Computed values

1. Sc3ON2 in C2/m, No. 12: r²SCAN shear modulus 155 GPa, Young's modulus 372 GPa
2. RbPaSb2 in R-3m: r²SCAN+rVV10 shear modulus 17 GPa, Young's modulus 44 GPa
3. SrScSb in I4/mmm: r²SCAN shear modulus 29 GPa, Young's modulus 73 GPa
4. Ba5V3O12Cl apatite: r²SCAN+U shear modulus 29 GPa, Young's modulus 76 GPa
5. TaW7C8 in P-6m2, No. 187: r²SCAN shear modulus 265 GPa, Young's modulus 648 GPa
6. LaPr2AlN4 in Ima2, No. 46: r²SCAN+rVV10 shear modulus 60 GPa, Young's modulus 152 GPa
7. Sm2CoHfO6 in P2_1/c, No. 14: r²SCAN+U+rVV10 shear modulus 71 GPa, Young's modulus 188 GPa
8. K4W3Mo3O20 in P21: r²SCAN+U+rVV10 shear modulus 29 GPa, Young's modulus 68 GPa
9. Ag2MgSn2Cl8 in Pnn2, No. 34: r²SCAN+rVV10 shear modulus 6 GPa, Young's modulus 15 GPa
10. CaFeO4 in I4_1/amd, No. 141: r²SCAN shear modulus 28 GPa, Young's modulus 75 GPa
11. Na2Si25C24H15I in P1, No. 1: r²SCAN shear modulus 35 GPa, Young's modulus 87 GPa
12. chrysoberyl (BeAl2O4): r²SCAN+rVV10 shear modulus 165 GPa, Young's modulus 403 GPa [lab value: shear modulus 160 GPa (single crystal, aggregate average of measured single-crystal elastic constants), Young's modulus 470 GPa (chrysoberyl, single crystal, approximate value)]
13. Co2Fe2O3N in Cmm2, No. 35: r²SCAN shear modulus 36 GPa, Young's modulus 99 GPa
14. TmCuO2 in P2/c, No. 13: r²SCAN shear modulus 51 GPa, Young's modulus 138 GPa
15. MgNbAl2 in P4/mmm, No. 123: PBEsol shear modulus 75 GPa, Young's modulus 183 GPa
16. Sc3GaO6 in P2_1/m, No. 11: r²SCAN+rVV10 shear modulus 50 GPa, Young's modulus 130 GPa
17. NiHg3 in Fmmm, No. 69: r²SCAN shear modulus 33 GPa, Young's modulus 86 GPa
18. AgCuO2 in C2/m, No. 12: r²SCAN shear modulus 17 GPa, Young's modulus 47 GPa
19. TiNiCu2 in I4/mmm: r²SCAN shear modulus 65 GPa, Young's modulus 173 GPa
20. BiSc2O2 in I4/mmm, No. 139: r²SCAN shear modulus 36 GPa, Young's modulus 94 GPa
21. Nb2VN3 in P-62m, No. 189: r²SCAN shear modulus 228 GPa, Young's modulus 556 GPa
22. PbY2F8 in C2/m, No. 12: r²SCAN+rVV10 shear modulus 28 GPa, Young's modulus 76 GPa
23. Ba3Tb2O6 in P4_2/mnm, No. 136: r²SCAN shear modulus 35 GPa, Young's modulus 92 GPa
24. La10Mg4Sn5O30 in P-1: r²SCAN shear modulus 60 GPa, Young's modulus 153 GPa